First-principles data

Within DFT-r2SCAN, Nb4W2Ta3 (P-3m1, no. 164) (at the lattice parameters of Nb4W2Mo3) (remark: doubtful: the result may have an error that comes from the set-up or the analysis) is found to have a mean distance between the Ta site and its first-shell neighbors of 2.930 Å.
La4Al2O (I4/mmm, no. 139) was studied in DFT-r2SCAN, where its density of states N(E) averaged over approximately EF ± 0.2 eV equals 0.688 states/eV per atom.
Cs3RhH6 (Fm-3m, no. 225) was studied in evGW@r2SCAN, where its calculated minimum direct band gap equals 5.137 eV.
BaIr2BAs (I4mm, no. 107) ([110], [001] shear strain component = +3.6%) was studied in r2SCAN+rVV10, where its density of states N(E) averaged over approximately EF ± 0.2 eV equals 0.273 states/eV per atom.
Au2ZnGa3 (Pn-3m) was studied in optB88-vdW (remark: doubtful), where its density of states N(E) averaged over approximately EF ± 0.4 eV equals 0.362 states/eV per atom.
Within SevenNet-l3i5 (machine-learned potential), Cs5AuO2Te (P4/mmm, no. 123) is found to have a C44 of 3.34 GPa, a VRH Poisson's ratio of 0.342, a polycrystalline longitudinal elastic wave velocity vl of 2.259 km/s, a transverse acoustic velocity vT in polycrystalline form of 1.107 km/s and a Debye temperature derived from elastic moduli of 107.8 K.
Within optPBE-vdW, BaHfPb2O6 (P4mm, no. 99) is found to have an electron effective mass m* of 0.20 m₀.
Within DFT-r2SCAN, Hf2ZrSiO8 (P-42m) is found to have a volume per atom of 10.4 Å3/atom.
Within DFT-HSE06, TiNi7 (P-6m2) (on the lattice of VNi7) is found to have a net magnetic moment μ of 0.43 μB per atom.
Cs2Rb2AuBr2Cl (P2/m, no. 10) was studied in DFT-HSE06, where its ΔEf equals -1.53 eV atom⁻¹.
Within AM05, La2Ti2HfZrPt4 (C222) is found to have a calculated Eg of 0.00 eV.
Within GFN1-xTB (tight binding), Pd7Cd (Fm-3m, no. 225) (under biaxial strain of -2.4% in the (110) plane) is found to have a total energy per atom referenced to zero strain of 4.905 meV per atom and an average in-plane stress (σxx + σyy)/2 (tensile > 0) of -2.580 GPa.
Within DFT (LDA), TaWMo2Si2Ge6 (Imm2, no. 44) (remark: doubtful: it includes the strain energy of another functional's geometry) is found to have a ΔEf of -0.25 eV atom⁻¹.
Within DFT-r2SCAN, Ti5Ge3C (P63/mcm, no. 193) is found to have a crystallographic density Dx of 5.997 g/cm³, a mean NN distance of 2.428 Å, a cell length a of 7.536 Å, a c-axis lattice parameter of 5.284 Å and an average distance from the C site to its 6 nearest neighbors of 2.158 Å.
Within HSE06+D3, HfTiS3Se (Pm) (+0.5% biaxial strain in the (100) plane) is found to have a cell length a of 6.010 Å, a b of 3.556 Å, a c-axis lattice parameter of 6.155 Å, a crystallographic density Dx of 5.069 g/cm³, a mean NN distance of 2.468 Å and a shortest S–X distance (X in the first shell) of 2.440 Å.
Hf4Ru5Li (P4/mmm, no. 123) was studied in MACE-MPA-0 (machine-learned potential), where its C44 equals 60.40 GPa, its VRH Poisson's ratio equals 0.285, its polycrystalline longitudinal elastic wave velocity vl equals 4.601 km/s, its transverse acoustic velocity vT in polycrystalline form equals 2.523 km/s and its Debye temperature derived from elastic moduli equals 330.6 K.
CaAuLi3 (I4mm) was studied in DFT-PBEsol, where its lowest zone-centre optic mode frequency (negative when imaginary) equals 120.5 cm-1.
Within PET-OMat-S (machine-learned potential), Zr4W (I4/m, no. 87) (remark: without LO-TO splitting) is found to have a highest optical phonon frequency at Γ of 179 cm-1.
Within vdW-DF-C09, RbAuF6 (R-3) is found to have a reciprocal of the direction-averaged inverse hole effective mass of 4.499 m₀.
Within DFT-PBEsol, Fe2AlS2 (I4/mmm, no. 139) is found to have a ΔEf of -0.29 eV atom⁻¹.
CsZnBiBr6 (P-31c, no. 163) was studied in DFT-r2SCAN, where its electron effective mass m* equals 1.07 m₀.
Within DFT-HSE06, W5Mn3 (I4/mmm, no. 139) (remark: doubtful) is found to have a ΔEf of 0.48 eV atom⁻¹.
Cu2ZnGeSTe3 (Cm, no. 8) (under biaxial strain of -2.4% in the (001) plane) was studied in DFT-r2SCAN, where its density of states N(E) averaged over approximately EF ± 0.2 eV equals 0.043 states/eV per atom, its total energy per atom referenced to zero strain equals 7.096 meV per atom and its average in-plane stress (σxx + σyy)/2 (tensile > 0) equals -1.942 GPa.
Within DFT-r2SCAN, PbZn4Se2Te3 (I-4m2) is found to have an electron effective mass m* of 0.38 m₀.
Within HISS, Gd4PtHg2Ga (Pmmm, no. 47) (uniaxial strain ∥ [010]: -1.5%) is found to have a net magnetic moment μ of 3.66 μB per atom.
WPbO4 (P213, no. 198) was studied in AM05, where its reciprocal of the direction-averaged inverse hole effective mass equals 4.243 m₀.
Mg2Si (Pnma) (at 4 GPa) was studied in DFT-PBEsol, where its density of states N(E) averaged over approximately EF ± 0.4 eV equals 0.218 states/eV per atom.
Within evGW@r2SCAN, Ga2Te5 (Cmc21, no. 36) is found to have a calculated Eg of 1.52 eV. As measured, Ga2Te5 (I4/m) has a smallest direct gap of 1.36 eV (film, optical absorption corrected for scattering).
K2VBr6 (Fm-3m, no. 225) (alternating spin-up and spin-down (111) planes) was studied in vdW-DF-cx, where its density of states N(E) averaged over approximately EF ± 0.4 eV equals 0.463 states/eV per atom and its largest local magnetic moment (spin contribution) equals 1.069 Bohr magnetons.
Within DFT-PBEsol, Zr3Cr2Cu (Cmmm, no. 65) is found to have a calculated Eg of 0.00 eV.
Within MACE-MPA-0 (machine-learned potential), La2Cu4P3 (I-4m2) (on the lattice of La2Pd4P3) is found to have a GH of 17.94 GPa, a Hill-averaged Young's modulus of 49.08 GPa, a C11 of 111.6 GPa, a C12 of 35.10 GPa, a C13 of 30.90 GPa and a C33 of 144.2 GPa.
Within r2SCAN+rVV10, Pb2SnC2 (Imm2, no. 44) is found to have a crystallographic density Dx of 8.724 g/cm³, a mean NN distance of 2.221 Å, a cell length a of 3.054 Å, a b of 3.555 Å, a c-axis lattice parameter of 39.07 Å and a mean distance between the Pb site and its first-shell neighbors of 2.619 Å.